formula	space group	case	experiment	method	remark	result
triclinic Ir3Te4Se4	P-1, triclinic	S substituting for Se (S_Se) (3-fold site), substitution level 1/12	-	SevenNet-0 (machine-learned potential)	-	ΔE_sub 0.14 eV
As4Te3Se3	-	sheet	-	HSE06@PBE	-	theoretical E_gap 1.58 eV
rock-salt AgCl	Fm-3m, cubic	neutral missing Cl atom (V_Cl), cell size N_atoms = 32	undoped AgCl (Fm-3m): band gap 3.25 eV	DFT (LDA)	-	theoretical width of the largest electronic gap close to E_F 1.307 eV; theoretical energy separation between the highest filled and lowest empty states 0.000 eV
HfCo	-	(110) film, ca. 9 Å thick	-	DFT-PBEsol	-	workfunction 4.03 eV
trigonal SiGe	P-3m1, trigonal	Ga substituting for Si (Ga_Si) (next to 4 Si), biaxial ε_∥ = -1.2% on (0001), 6.25% Ga	-	DFT-PBEsol	doubtful	average bond length at the dopant site (4 nearest neighbors) 2.393 Å
tetragonal Pb3S2Se	I4/mmm, tetragonal	(110) surface, 11.9 Å thick layer	-	DFT-PBEsol	-	γ_surf 0.23 J/m2
InGaS2	R3m	Sb substituting for S (next to 3 Ga), 25% Sb	-	PBE+D3(BJ)	-	unit cell dimension a 3.734 Å; cell length c 24.93 Å; average bond length at the dopant site (3 nearest neighbors) 2.746 Å; change in cell volume per atom 6.164 %
NiGaS2Cl2	-	sheet	-	DFT (LDA)	doubtful	workfunction 5.90 eV
trigonal Ga5AlN6	P31m, trigonal	-	-	PET-OMat-S (machine-learned potential)	-	ΔE_f -0.68 eV atom⁻¹
hexagonal Mo3TlSe3	P6_3/m, hexagonal	Ag substituting for Tl (Ag_Tl), substitution level 1/4	-	DFT (LDA)	doubtful: it includes the strain energy of another functional's geometry	ΔE_sub 1.46 eV
monoclinic Ti3VO8	C2/m, monoclinic	-	-	DFT-r2SCAN	-	net spin moment 0.08 Bohr magnetons per atom
monoclinic Ge5Si7	Cm, monoclinic	neutral missing Ge atom (V_Ge) (site 5 of 5), cell size N_atoms = 36	-	RPBE	-	theoretical energy separation between the highest filled and lowest empty states 0.000 eV
SnSiGe2	I-42d	-	-	DFT-PBE	-	average volume per atom 25.6 A^3/atom
hcp Lu	-	-	a = 3.51, c = 5.56 Å (hexagonal), density 9.84 g/cm³ (hcp)	DFT-PBE	-	unit cell dimension a 3.503 Å; cell length c 5.470 Å; mass density 9.998 g/cm3; mean nearest-neighbor separation 3.401 Å; minimum atomic pair distance r_min 3.401 Å
monoclinic Ga2AlPAs2	Cm, monoclinic	(010) surface, 4.0 Å thick layer	-	HSE06@PBE	-	theoretical minimum direct band gap 2.754 eV
trigonal Ta3Nb2VN6	P3, trigonal	neutral missing N atom (Va_N) (next to 1 Nb, 3 Ta and 1 V), 36-atom cell, chemical potentials of the pure elements	-	DFT-r2SCAN	doubtful: it includes the strain energy of another functional's geometry	energy of formation 3.41 eV